compound; space group; system; method; volume [Å³/atom]; observed
In2PdNi; No. 123; -; HSE; 16; -
Nb4VC2N3; No. 187; -; HSEsol; 10; -
La2AgIn3; No. 156; at 1.5 GPa; HSE; 27; -
Rb4SeTe; R-3m; -2.4% biaxial strain in the (11-20) plane; HSE; 47; -
MgAl2O4; No. 74; -; GGA-PBEsol; 9; MgAl2O4 (Fd-3m): volume = 9.45 Å³/atom (diffraction)
Ca2PdNiZn; No. 44; at 10 GPa; r2SCAN-L; 18; -
Ta3MoSi2C2; No. 156; -; HSE; 13; -
K4IBrCl2F4; No. 38; -; r2SCAN0; 24; -
Cs2KRbS2; No. 115; -; HSE; 41; -
Bi2S2Se; No. 71; -; optB88-vdW; 32; -
Li3LaAs2; No. 164; -; r²SCAN; 19; -
BAl2N3; No. 44; -; GGA-PBEsol; 9; -